DFT results

ordered Mg₀.₅Zn₀.₅O (space group R3m, no. 160), ε_biax = +1.5% in the (0001) plane / GGA-PBEsol (remark: without LO-TO splitting) / ω_max(Γ) 532 cm-1
Mg₃P₂ (space group P3̄m1, no. 164) / PET-OMat-S (machine-learned potential) (remark: without LO-TO splitting) / ω_max(Γ) 331 cm-1
AlBNP (space group P3m1, no. 156) / GGA-PBEsol (remark: without LO-TO splitting) / ω_max(Γ) 852 cm-1
MgCd₂Te₃ (space group I4̄m2, no. 119) / PET-OMAD-S (machine-learned potential) (remark: without LO-TO splitting) / ω_max(Γ) 257 cm-1
purple plague (AuAl₂) (space group Fm3̄m, no. 225) / r2SCAN meta-GGA (remark: without LO-TO splitting) / ω_max(Γ) 263 cm-1
2H-Ag, ε_biax = +0.5% in the (0001) plane / GFN1-xTB (tight binding) (remark: without LO-TO splitting) / ω_max(Γ) 165 cm-1
cubic perovskite CsCdF₃ (space group Pm3̄m, no. 221) / GGA-PBEsol (remark: without LO-TO splitting) / ω_max(Γ) 381 cm-1
AuCu3-type ScIn₃ / GGA-PBEsol (remark: without LO-TO splitting) / ω_max(Γ) 190 cm-1
Ni₂AgSi (space group Fm3̄m, no. 225) / GGA-PBEsol (remark: without LO-TO splitting) / ω_max(Γ) 248 cm-1
GaBNP (space group P3m1, no. 156) / PET-OMAD-S (machine-learned potential) (remark: without LO-TO splitting) / ω_max(Γ) 857 cm-1
Cd2SeTe (space group R3m) / PET-OMAD-S (machine-learned potential) (remark: without LO-TO splitting) / ω_max(Γ) 173 cm-1
L10 AuCu (space group P4/mmm) / GGA-PBEsol (remark: without LO-TO splitting) / ω_max(Γ) 207 cm-1
geikielite (MgTiO₃), at p = 7.5 GPa / GGA-PBEsol (remark: without LO-TO splitting) / ω_max(Γ) 730 cm-1 [experimental value: MgTiO3 (R-3) at ambient pressure: highest zone-centre phonon = 714 cm⁻¹ (powder, 293 K, Raman spectroscopy)]
c-BN, at p = 8 GPa / GGA-PBEsol (remark: without LO-TO splitting) / ω_max(Γ) 1074 cm-1 [experimental value: BN (zinc blende (cubic), F-43m) at ambient pressure: highest zone-centre phonon = 1056 cm⁻¹ (Raman scattering)]
rock salt ZrB (space group Fm3̄m, no. 225) / GGA-PBEsol (remark: without LO-TO splitting) / ω_max(Γ) 448 cm-1